Computed values

danburite (CaSi<sub>2</sub>B<sub>2</sub>O<sub>8</sub>) was studied in PBE (remark: of the electrons alone, at long wavelengths), where its refractive index equals 1.68 and its birefringence equals 0.00551. In the lab, CaSi2B2O8 (Pnma) shows a refractive index of 1.633 (danburite, at 589 nm) and a size of the birefringence of 0.006 (danburite, single crystal, at 589 nm). Within r2SCAN with independent particles and r2SCAN's gap, at long wavelengths, 3C-SiC (F-43m, #216) (using the r²SCAN-relaxed structure) is found to have a refractive index of 2.56 and a birefringence of 0.000. As measured, SiC (F-43m) has a refractive index of 2.6264 (cubic, at 691 nm, 300 K, high purity, defect free). As measured, SiC (hexagonal (synthetic moissanite), P63mc) has a size of the birefringence of 0.043 (single crystal, at 589 nm). cubic double perovskite Sr<sub>2</sub>AlNbO<sub>6</sub> (r2SCAN-D4 optimized structure) was studied in r2SCAN (remark: of the electrons alone, at long wavelengths), where its refractive index equals 2.06 and its birefringence equals 0.000. Within PBEsol, zinc-blende GaP (F-43m) (on the r2SCAN structure) (remark: on the structure from r²SCAN, of the electrons alone, at long wavelengths) is found to have a refractive index of 3.27 and a birefringence of 0.000. As measured, GaP (F-43m) has a refractive index of 2.964 (at 10000 nm).